Computed values

Task: estimate the PET-OMat-S (machine-learned potential) result for Be2Mg3Se2Te3 (space group R3m) (+2% biaxial strain in the (0001) plane).
Answer: atomic volume 28 A^3/atom

Q: What does DFT-r2SCAN give for BSe (space group No. 42)?
A: The median optical transition energy is 6.462 eV.

Task: estimate the GW (G₀W₀@HSE06) result for Cu2ZnSnS4 (space group No. 42).
Answer: calculated lowest direct band-gap energy E_dir 1.024 eV

Q: What does SevenNet-l3i5 (machine-learned potential) give for Mg2Al (space group No. 62)?
A: The G_VRH is 11.42 GPa, the Hill Young's modulus EH is 31.41 GPa, the relative total energy (C2/c phase taken as zero) is 7.51 meV/atom, the VRH Poisson's ratio is 0.375, the polycrystalline longitudinal sound velocity is 5.328 km/s and the transverse acoustic velocity vT in polycrystalline form is 2.382 km/s.

Q: What does DFT-r2SCAN give for WMoSi3C5 (space group R3m)?
A: The lattice parameter along the a axis is 3.098 Å, the lattice parameter c is 41.05 Å, the density is 6.191 g/cm3, the average nearest-neighbor distance ⟨dNN⟩ is 1.919 Å, the smallest first-neighbour distance of molybdenum is 2.015 Å and the first-shell Mo bond distance (max.) is 2.118 Å.

Q: What does HLE17 give for CsSnTe2 (space group No. 140)?
A: The mean density of states in a window of roughly ±0.2 eV centred on EF is 0.478 states/eV per atom.

Q: What does DFT-HSE06 give for Rh4Sb4SeS3 (space group R3) (+3% biaxial strain in the (0001) plane, other dimensions held)?
A: The calculated bandgap energy is 1.3 eV.

Task: estimate the DFT-HSE06 result for Ag5F4Cl (space group I4/m) (remark: doubtful: it includes the strain energy of another functional's geometry).
Answer: ΔHf -1.0 eV per atom

Q: What does DFT-r2SCAN give for La2Cu2CSi2 (space group No. 12)?
A: The mean density of states in a window of roughly ±0.2 eV centred on EF is 0.494 states/eV per atom.

When unstrained VB (Cmcm) is measured, the band gap is 0 eV (metallic, no gap).
Task: estimate the mBEEF result for CrB-type VB (space group No. 63) (-4.5% uniaxial strain along [010], other dimensions held).
Answer: calculated bandgap energy 0.0 eV

Task: estimate the DFT-PBEsol result for UGeO4 (space group No. 141).
Answer: ΔHf -2.4 eV per atom

As measured, unstrained CrSi2 (P6422) has a volume of 12.02 Å³/atom (diffraction).
Task: estimate the SCAN+rVV10 result for C40 CrSi2 (+1% uniaxial strain along [11-20]).
Answer: atomic volume 12 A^3/atom

Q: What does TASK give for Li6UO6 (space group R-3m) (+3% biaxial strain in the (0001) plane)?
A: The calculated lowest direct band-gap energy E_dir is 2.602 eV.

Task: estimate the PET-OMat-S (machine-learned potential) result for Sc4Ti2N (space group I4/mmm).
Answer: stiffness matrix element C11 123.0 GPa, stiffness matrix element C12 66.47 GPa, stiffness matrix element C13 27.22 GPa, stiffness matrix element C33 130.6 GPa and stiffness matrix element C44 -50.26 GPa

Q: What does DFT-r2SCAN give for Ti2SnP (space group P63/mmc)?
A: The atomic volume is 18 A^3/atom.

Task: estimate the PET-OMat-S (machine-learned potential) result for Ta7Mo (space group No. 139).
Answer: lowest zone-center optical phonon frequency (negative if imaginary) 88.15 cm-1

Q: What does vdW-DF3-opt2 give for K2SeCl4I2 (space group No. 139)?
A: The calculated bandgap energy is 1.3 eV.

Task: estimate the HSE06+D3 result for HfPtO4 (space group No. 12).
Answer: shortest interatomic distance involving Pt 2.029 Å

Task: estimate the DFT-PBEsol result for Mg6SiGe3 (space group Cm).
Answer: calculated bandgap energy 0.0 eV

Task: estimate the r2SCAN+D4 result for Ag3CuS2 (space group No. 88) (+1.6% biaxial strain in the (001) plane) (remark: doubtful).
Answer: optical extinction coefficient at a wavelength of 589 nm 0.456

Q: What does DFT-PBEsol give for In2AlB2N5 (space group No. 8)?
A: The conduction-band effective mass is 0.28 m_e.

Q: What does PET-OMat-S (machine-learned potential) give for Sr2CaMgCl8 (space group No. 71)?
A: The atomic volume is 30 A^3/atom.

Q: What does DFT-r2SCAN give for B2SbAs (space group No. 156)?
A: The atomic volume is 16 A^3/atom.

Task: estimate the r2SCAN+D3(BJ) result for C8H18As2O4 (space group C2/m) (at 1 GPa).
Answer: conduction-band effective mass 3.30 m_e